| Compound | Symmetry | Case | measured | Functional | Remark | Result |
|---|---|---|---|---|---|---|
| TaNbCN | P3m1 | -2.4% biaxial strain in the (0001) plane | - | optB88-vdW | - | density of states N(E) averaged over approximately E_F ± 0.2 eV 0.545 states/eV per atom |
| NiCoIn | P6_3/mmc | pressure: 16 GPa | - | SCAN | - | density of states N(E) averaged over approximately E_F ± 0.2 eV 0.936 states/eV per atom; spin polarisation of the electronic states near the Fermi level -54.02 % |
| ScTaNb2Mn2 | Imm2 | -2% isotropic strain within the (001) plane | - | SevenNet-0 (machine-learned potential) | - | strain energy 5.234 meV atom⁻¹; average in-plane stress (tensile positive) -2.456 GPa |
| HgZn5S4Se2 | Cm | +1% isotropic strain within the (001) plane | - | Stillinger-Weber (force field) | - | average volume per atom 22.0 Å³ per atom |
| AlN | Pa-3 | - | AlN (P63mc): formation enthalpy -1.65 eV/atom (298 K, Kubaschewski thermochemical tables) | MACE-MPA-0 (machine-learned potential) | - | enthalpy of formation -1.09 eV/atom |
| ordered Hg0.25Zn0.75S | Pm | +3% isotropic strain within the (010) plane | - | Stillinger-Weber (force field) | - | strain energy 11.13 meV atom⁻¹; average in-plane stress (tensile positive) 2.653 GPa |
| fergusonite LaNbO4 | - | +1.5% isotropic strain within the (001) plane | - | CHGNet 0.3.0 (machine-learned potential) | - | strain energy 1.051 meV atom⁻¹; average in-plane stress (tensile positive) 1.096 GPa |
| zinc blende ZnS | F-43m | [001], [110] shear strain component = +2.25% | unstrained ZnS (β, zincblende, F-43m): band gap 3.84 eV | HSE06 | - | calculated bandgap 3.39 eV |
| GaAl3P2As2 | Pm | under uniaxial strain of +2.4% in the [001] direction | - | PBEsol | without LO-TO splitting | ω_max(Γ) 406 cm-1 |
| SnCdO2 | P4mm | - | - | PBEsol+D3(BJ) | - | calculated bandgap 0.51 eV |
| Fe3CoNi2 | C2/m | +2% biaxial strain in the (001) plane | - | PBE | - | longest Ni–neighbour distance in the first coordination sphere 2.569 Å; perpendicular strain ε_⊥ along the (001) normal -2.391 % |
| Cu2SiO3 | Cmc2_1 | - | - | PBE | - | calculated minimum vertical band gap 1.429 eV |
| Mn2FePtNi12 | Pmmm | - | - | PW91 | - | density of states N(E) averaged over approximately E_F ± 0.4 eV 1.112 states/eV per atom; spin polarisation of the electronic states near the Fermi level -25.61 %; highest spin magnetic moment among all atomic sites 3.160 μ_B |
| FeNi3ZnAl3 | P4mm | - | - | PET-OMat-S (machine-learned potential) | - | enthalpy of formation -0.49 eV/atom |
| Mg3Sn2O5 | I4/mmm | - | - | PBE | - | enthalpy of formation -1.86 eV/atom |
| MgScAlO4 | R3m | - | - | PBEsol | - | enthalpy of formation -2.92 eV/atom |